## Pb6SSe5 (space group C2/m)
r2SCAN meta-GGA results
V/N: 29.0 A^3/atom

## VPSe (space group No. 71), in the NbPSe lattice
DFT (PBEsol) results
net spin moment: 0.04 μB/atom

## ZnSe (space group I4/m)
DFT (PBEsol) results
remark: doubtful
average high-frequency dielectric constant: 6.169
directionally averaged long-wavelength refractive index: 2.484
experiment: ZnSe (F-43m): electronic permittivity = 5.9, refractive index = 2.4 (mean value)

## BaZnO2 (space group Cmcm), at 8 GPa
DFT (PBEsol) results
remark: doubtful: differences from other cells or methods may come from unequal k-meshes, smearings or other settings; without LO-TO splitting
highest Γ-point phonon frequency: 697 cm⁻¹

## Si (space group C2/m), +3% biaxial strain in the (001) plane
PET-OMAD-S (machine-learned potential) results
total energy per atom referenced to zero strain: 16.31 meV per atom
mean in-plane stress (negative in compression): 4.090 GPa

## ScPd2Cu (space group P4/mmm)
r2SCAN meta-GGA results
bulk resistivity at room temperature: 17.0 μΩ·cm

## LaCuMnGe2 (space group No. 119)
PET-OMat-S (machine-learned potential) results
V/N: 18.9 A^3/atom

## Cs2LiTlCl6 (space group Fm-3m)
DD-RSH-CAM results
calculated band-gap energy: 4.42 eV

## Hf5FeS6 (space group P-31m)
rSCAN results
remark: not the ground state
net spin moment: 0.35 μB/atom

## TlAgS (space group No. 187)
HSE06 hybrid DFT results
calculated lowest direct band-gap energy E_dir: 0.855 eV

## MnAlSn (space group Pnma), +0.8% biaxial strain in the (001) plane
HSE06 hybrid DFT results
calculated band-gap energy: 1.78 eV

## RbCdSbBr3Cl3 (space group P1), -0.8% uniaxial strain along [100]
BLYP results
V/N: 39.5 A^3/atom